According to DFT-PBEsol, Al5Ni2Ta [I4/mmm, No. 139] (remark: without LO-TO splitting) has a top zone-centre optical mode of 371 cm⁻¹. According to BEEF-vdW, Co2Ni3 [Cmmm, No. 65] has an enthalpy of formation of 0.07 eV atom⁻¹. According to PET-MAD-S 1.6 (machine-learned potential), Sc2Nb2Fe2SiGe3 [Cm] (-0.75% biaxial strain in the (100) plane) has an E(ε) − E(0) of 1.316 meV/atom and a mean in-plane normal stress in the tension-positive convention of -1.801 GPa. According to DFT-PBEsol, Sn2RbKO3 [R-3m, No. 166] has a photon energy at which the absorption coefficient reaches 10 μm⁻¹ of 2.408 eV, a power reflection coefficient at 589 nm of 18.96 %, a n(589 nm) of 2.490, an extinction coefficient κ (λ = 589 nm) of 0.333, a n(193 nm) of 1.581 and an extinction coefficient κ (λ = 193 nm) of 0.873. At the WC level, BiTe [Fm-3m, No. 225] (ε_biax = +1.5% in the (001) plane) shows a mean atomic volume of 33.5 Å³ per atom. As measured, unstrained BiTe (Fm-3m) has a volume of 33.85 Å³/atom (diffraction). According to DFT-PBEsol, Tl3AsSe3 [R3m] has a length of lattice vector a of 9.785 Å, a c-axis lattice parameter of 7.052 Å, a calculated density of 7.880 g/cm^3, a ⟨d_NN⟩ of 2.719 Å, a d_min(Se–first shell) of 2.415 Å and a longest Se bond length in the first coordination shell of 2.415 Å. Measurements on Tl3AsSe3 (R3m) find a = 9.87, c = 7.094 Å (diffraction) and a density of 7.83 g/cm³. At the MACE-MPA-0 (machine-learned potential) level, MnCrFe2 [Fm-3m, No. 225] shows a mean atomic volume of 11.3 Å³ per atom. According to DFT (LDA), a 2D form of InCl3 has an ionization energy of 8.25 eV.